Task: estimate the SCAN result for LuBi (Pm-3m).
Answer: computed energy gap 0.00 eV
Measurements on LuBi (Fm-3m) find a band gap of 0 eV (metallic, no gap).

Task: estimate the r2SCAN+D3(BJ) result for Re2Se3Te (P-6m2) (remark: doubtful).
Answer: V/N 21.8 A^3/atom

Task: estimate the PBEsol result for MnPt$_4$Pd$_3$ (I4/mmm, tetragonal).
Answer: density of states N(E) averaged over approximately E$_F$ ± 0.2 eV 1.260 states/eV per atom, spin polarization ratio near the Fermi energy 15.14 %, highest spin magnetic moment among all atomic sites 3.640 Bohr magnetons, MAE per atom (> 0 for easy axis) 0.265 meV per atom, magnetocrystalline anisotropy energy density (positive for an easy axis) 2.917 MJ/m³ and μ$_{orb}$ of the most magnetic element 0.047 Bohr magnetons

Q: What does HSE06 give for CsTl$_2$NbS$_4$ (I$\bar{4}$2m, tetragonal)?
A: The computed E$_g$^dir is 3.438 eV.

Task: estimate the PBEsol result for Na$_6$CrS$_4$ (P6$_3$mc, hexagonal).
Answer: density of states N(E) averaged over approximately E$_F$ ± 0.4 eV 0.348 states/eV per atom, spin polarization ratio near the Fermi energy 99.95 % and highest spin magnetic moment among all atomic sites 3.304 Bohr magnetons

Task: estimate the N12 result for RbPbBi (P6$_3$mc, hexagonal) (+2% biaxial strain in the (11-20) plane).
Answer: E$_{strain}$ 2.760 meV per atom and mean in-plane stress σ$_∥$ (positive = tensile) 0.526 GPa

Task: estimate the PBEsol result for TaRhCoZn (F$\bar{4}$3m, cubic) (remark: doubtful: the cell is unstable against strain in DFT).
Answer: elastic stiffness c11 206.4 GPa, elastic stiffness c12 233.8 GPa and elastic stiffness c44 109.0 GPa

Task: estimate the r2SCANh result for SrPbSn2O6 (I-42m) (-1.5% biaxial strain in the (100) plane).
Answer: E$_{onset}$ (α = 10 μm⁻¹) 5.028 eV, reflectance R at λ = 589 nm 12.71 %, refractive index at 589 nm 2.108, optical constant k at λ = 589 nm 0.000, refractive index at 193 nm 2.602 and optical constant k at λ = 193 nm 0.949

Task: estimate the MACE-MPA-0 (machine-learned potential) result for Mn$_2$Co$_2$Al$_7$ (C2/m, monoclinic) (+2% biaxial strain in the (001) plane).
Answer: V/N 13.7 A^3/atom

Q: What does PBEsol give for Ba3LaCu4 (P4/mmm) (on the lattice of Ba3LaAu4)?
A: The density of states N(E) averaged over approximately E$_F$ ± 0.2 eV is 0.948 states/eV per atom.

Q: What does mTASK give for Cd2STe (I-42d)?
A: The computed energy gap is 2.23 eV.

Q: What does LAK give for LuBiC$_3$N$_6$ (R3, rhombohedral) (+1% biaxial strain in the (0001) plane)?
A: The effective mass of electrons is 1.18 m0.

Task: estimate the r2SCAN result for β′-AgCd.
Answer: V/N 18.8 A^3/atom
In the lab, AgCd (Pm-3m) shows a volume of 18.46 Å³/atom (diffraction).

Task: estimate the PBEsol result for BaRhTeO6 (P312).
Answer: heat of formation -1.57 eV atom⁻¹

Q: What does r2SCAN give for Y8AlSb3Te4 (R-3m)?
A: The V/N is 29.6 A^3/atom.

Task: estimate the SevenNet-0 (machine-learned potential) result for Co$_3$Pt (P$\bar{6}$m2, hexagonal).
Answer: heat of formation 0.01 eV atom⁻¹

Q: What does BLYP give for AgCu$_2$GaS$_4$ (Pmn2$_1$, orthorhombic) (-2% uniaxial strain along [001])?
A: The density of states N(E) averaged over approximately E$_F$ ± 0.4 eV is 0.672 states/eV per atom.

Q: What does rev-vdW-DF2 give for Mo2SnSe6 (Cm) (-2.4% biaxial strain in the (001) plane, other dimensions held)?
A: The density of states N(E) averaged over approximately E$_F$ ± 0.2 eV is 0.328 states/eV per atom, the E$_{strain}$ is 9.785 meV per atom and the mean in-plane stress σ$_∥$ (positive = tensile) is -2.933 GPa.

Q: What does PBEsol give for 8H-SiC?
A: The 50th-percentile optical transition energy is 7.177 eV.

Q: What does r2SCAN+D3(BJ) give for TeO$_2$ (C2/c, monoclinic)?
A: The V/N is 15.3 A^3/atom.
Experiment gives TeO2 (P41212) a volume of 14.70 Å³/atom (diffraction).

Q: What does r2SCAN give for Ca$_2$Pd$_3$Ga (R$\bar{3}$m, rhombohedral)?
A: The a is 5.626 Å, the length of lattice vector c is 12.31 Å, the crystallographic density D$_x$ is 6.928 g/cm³ and the mean nearest-neighbour (NN) spacing is 2.745 Å.
Experiment gives it a = 5.633 Å (single crystal, single-crystal X-ray diffraction).

Task: estimate the PET-OMAD-S (machine-learned potential) result for Hg$_2$Zn$_5$S$_4$Se$_3$ (R3m, rhombohedral).
Answer: V/N 22.2 A^3/atom

Q: What does PET-OMat-S (machine-learned potential) give for VRh (Pmma)?
A: The minimum optical phonon frequency ω$_{min}$ at the Γ point (imaginary modes negative) is 68.85 cm^-1.

Q: What does HSEsol give for Ir$_3$Co$_4$ (R3m, rhombohedral) (+2% uniaxial strain along [1-100], other dimensions held)?
A: The magnetization M is 1.23 μB/atom.